- CdHg2SeTe2 in P3m1: r2SCAN (remark: without LO-TO splitting) highest zone-center phonon frequency 157 cm-1
- cubic SiGe7 in P-43m, +0.8% (111) biaxial strain: PBEsol (remark: without LO-TO splitting) highest zone-center phonon frequency 378 cm-1
- rhombohedral In2TeSe in R3m: LDA (remark: without LO-TO splitting) highest zone-center phonon frequency 215 cm-1
- cubic MgSc in Pm-3m: LDA (remark: without LO-TO splitting) highest zone-center phonon frequency 272 cm-1
- greenockite (CdS), -2.4% (0001) biaxial strain: Stillinger-Weber (force field) (remark: without LO-TO splitting) highest zone-center phonon frequency 395 cm-1; vs lab value: CdS (F-43m): highest zone-centre phonon = 246 cm⁻¹ (film, 4.1 nm, 100 K, in situ resonant Raman)
- rhombohedral InAlPAs in R3m, -1.5% equibiaxial strain in (0001), other strain components zero: LDA (remark: without LO-TO splitting) highest zone-center phonon frequency 407 cm-1
- orthorhombic LiAuS in Fddd: MACE-MPA-0 (machine-learned potential) (remark: without LO-TO splitting) highest zone-center phonon frequency 352 cm-1
- trigonal SiGe in P-3m1, -3% strain applied along the [0001] axis: PBEsol (remark: without LO-TO splitting) highest zone-center phonon frequency 495 cm-1; vs lab value: Si0.5Ge0.5 (diamond-type random alloy, Fd-3m): highest zone-centre phonon = 490 cm⁻¹ (film, 300 K, Raman scattering)
- rhombohedral CdZnSn2O6 in R3: SevenNet-0 (machine-learned potential) (remark: without LO-TO splitting) highest zone-center phonon frequency 572 cm-1
- cubic Li3Cu in Pm-3m: PBE (remark: without LO-TO splitting) highest zone-center phonon frequency 419 cm-1
- monoclinic Mn2PI in Cm: SevenNet-0 (machine-learned potential) (remark: doubtful: it relaxed to a cell whose proportions differ from the given one's by over 8%; without LO-TO splitting) highest zone-center phonon frequency 306 cm-1
- tetragonal CrSO6 in P4mm: PET-OMat-S (machine-learned potential) (remark: without LO-TO splitting) highest zone-center phonon frequency 1154 cm-1
- Mg3P2 in P-3m1: vdW-DF-C09 (remark: without LO-TO splitting) highest zone-center phonon frequency 343 cm-1
- tetragonal MgNb2O6 in P-42_1m: MACE-MPA-0 (machine-learned potential) (remark: without LO-TO splitting) highest zone-center phonon frequency 853 cm-1; vs lab value: MgNb2O6 (Pbcn): highest zone-centre phonon = 906.8 cm⁻¹ (powder, doped, Raman)
- ScCu2InO4 in P-3m1, +1% biaxial strain in the (0001) plane: PBEsol (remark: without LO-TO splitting) highest zone-center phonon frequency 727 cm-1
- trigonal InGa3Te2Se2 in P3m1, -1.6% (0001) biaxial strain: SevenNet-0+D3(BJ) (machine-learned potential) (remark: without LO-TO splitting) highest zone-center phonon frequency 270 cm-1